MEAM (force field) gives AlN (space group Fm-3m) an energy relative to wurtzite of 66.22 meV atom⁻¹.

PET-OMAD-S (machine-learned potential) predicts that ordered Mg0.25Zn0.75S0.5Se0.5 (space group P3m1) has a heat of formation of -0.9 eV per atom.

GGA-PBE predicts that simple cubic arsenic has an average electron speed at the Fermi level of 16.16 10⁵ m/s.

GGA-PBE gives wurtzite InP (space group P63mc) a lattice parameter along the a axis of 4.208 angstrom, a cell length c of 6.904 angstrom, a density of 4.572 g/cc and a mean NN distance of 2.579 angstrom. When InP (F-43m) is measured, the density is 4.78 g/cm³ (single crystal, 298 K). When InP (P63mc) is measured, a = 4.142, c = 6.801 Å (nanostructure, X-ray diffraction).

PET-OMAD-S+D3(BJ) (machine-learned potential) gives α-silicon nitride (space group P31c) (+0.8% axial strain in the [0001] direction) an energy relative to the unstrained structure of 0.741 meV atom⁻¹ and an applied uniaxial stress (σ > 0 for tension) of 2.899 GPa.

r²SCAN gives ordered Ta0.5Nb0.5BiO5 (space group Pm) (constrained to the TaNbV2O10 lattice) a mean NN distance of 1.881 angstrom and a ⟨dNN⟩ (Bi site, 5-fold coordination) of 2.023 angstrom.

GGA-PBEsol predicts that ordered W0.5Mo0.5O3 (space group P4cc) (+0.5% biaxial strain parallel to (001)) has a lattice parameter along the a axis of 5.223 angstrom, a cell length c of 7.937 angstrom, a density of 5.764 g/cc, a mean NN distance of 1.817 angstrom, a shortest O nearest-neighbour distance of 1.716 angstrom and a d_max from O to its first coordination shell of 1.903 angstrom.

r²SCAN+D3(BJ) predicts that Li2Ag4S3 (space group P-3m1) has a calculated electronic band gap of 0.0 eV.

EAM (force field) predicts that fcc cobalt (-1% axial strain in the [110] direction) has an energy relative to the unstrained structure of 0.874 meV atom⁻¹ and an applied uniaxial stress (σ > 0 for tension) of -2.535 GPa.

PET-MAD-S 1.6 (machine-learned potential) predicts that ScAlO3 (space group R3c) (at 2.5 GPa) has a cell volume per atom of 10 Å^3/atom. Measurements on ScAlO3 (Pnma) at ambient pressure find a volume of 9.30 Å³/atom (293 K, diffraction).

HSE06@PBE gives ordered Mg0.75Cd0.25O (space group Pm-3m) (-2% biaxial strain parallel to (001)) a calculated minimum direct energy gap of 4.921 eV.

MACE-MPA-0 (machine-learned potential) predicts that La2NiSnO6 (space group P21/c) (+1% biaxial strain parallel to (001)) has a cell volume per atom of 13 Å^3/atom.

optB88-vdW predicts that paraelectric lithium niobate (+1% axial strain in the [1-100] direction) has a calculated minimum direct energy gap of 2.579 eV. Measurements on unstrained LiNbO3 (R3c) find a smallest direct gap of 3.8 eV (single crystal, optical absorption).

GGA-PBE gives titanium dioxide (TiO2) (space group P3121) (uniaxially strained by +1.5% along [0001], zero transverse strain) a calculated electronic band gap of 3.3 eV. In experiments on unstrained TiO2 (phase not stated), the band gap is 3.05 eV (above 800 K).

r²SCAN predicts that Cu (space group Fm-3m) (+1% uniaxial strain along [111]) has a density of states at the Fermi energy of 0.285 states/eV per atom, an average electron speed at the Fermi level of 11.53 10⁵ m/s, an energy relative to the unstrained structure of 0.748 meV atom⁻¹ and an applied uniaxial stress (σ > 0 for tension) of 2.120 GPa.

GGA-PBE predicts that Nb2CSi (space group Pmmn) has a cell volume per atom of 14 Å^3/atom.

GFN1-xTB (tight binding) predicts that ordered Ge0.2Si0.8 (space group R3m) has a cell volume per atom of 22 Å^3/atom.

MACE-MPA-0 (machine-learned potential) predicts that GaAl2B3Sb6 (space group P3m1) has a heat of formation of 0.3 eV per atom.

HSE06@PBE gives InGa5P3As3 (space group P3m1) a calculated electronic band gap of 1.2 eV.

LDA predicts that Co3NiSi4 (space group R3) (+2.4% axial strain in the [0001] direction) has a cell volume per atom of 11 Å^3/atom.

GGA-PBE predicts that SrSnSe3 (space group P63mc) (remark: without LO-TO splitting) has a highest phonon wavenumber at q = 0 (without LO–TO splitting) of 209 cm^-1.

GGA-PBEsol predicts that BiTlS3 (space group R3c) (under an applied pressure of 0.5 GPa) has a lattice parameter along the a axis of 6.970 angstrom, a cell length c of 18.18 angstrom, a density of 6.636 g/cc, a mean NN distance of 2.633 angstrom and a ⟨dNN⟩ (Tl site, 6-fold coordination) of 2.722 angstrom.

GGA-PBEsol predicts that ordered Mg0.75Zn0.25Se (space group R-3m) (under an applied pressure of 6 GPa) has a me* of 0.26 m₀.

GGA-PBEsol gives ordered Ge0.125Si0.875 (space group Pmm2) (under an applied pressure of 3 GPa) a cell volume per atom of 20 Å^3/atom.

SevenNet-l3i5 (machine-learned potential) gives ordered Mg0.25Zn0.75Se (space group P3m1) a Hill shear modulus of 18.18 GPa, an aggregate Young's modulus Y (VRH) of 48.84 GPa, an elastic constant C11 of 76.54 GPa, an elastic constant C12 of 41.62 GPa, an elastic constant C13 of 33.88 GPa and an elastic constant C33 of 97.32 GPa.

PBEsol+U gives NaCuO (space group I4/mmm) (remark: doubtful) a harmonic mean of the directional hole effective masses of 5.186 m₀.

SevenNet-0 (machine-learned potential) gives Ru2PtAgAl4 (space group R-3m) an elastic constant C44 of 30.89 GPa, a Poisson's ratio (Voigt–Reuss–Hill average) of 0.407, a polycrystalline longitudinal elastic wave velocity vl of 4.928 km/s, a polycrystalline transverse sound velocity of 1.950 km/s and an elastic-constant Debye temperature TD of 271.1 K.

MACE-MPA-0 (machine-learned potential) gives VSiO4 (space group I41md) a cell volume per atom of 9 Å^3/atom.

PET-OMat-S (machine-learned potential) gives BaEuNi4P4 (space group C2/m) (+1.2% biaxial strain parallel to (100)) a cell volume per atom of 17 Å^3/atom.

EDIP (force field) predicts that β-silicon carbide (-1% biaxial strain parallel to (001)) (remark: without LO-TO splitting) has a highest phonon wavenumber at q = 0 (without LO–TO splitting) of 1107 cm^-1. As measured, unstrained SiC (3C (zinc blende), F-43m) has a highest zone-centre phonon of 797.5 cm⁻¹ (292 K, FTIR reflectance).

r²SCAN predicts that Rb4HgP2 (space group R-3m) (constrained to the K4HgP2 lattice) has a me* of 0.32 m₀.

GGA-PBEsol predicts that Pb3CdTe4 (space group Imma) has a cell volume per atom of 32 Å^3/atom.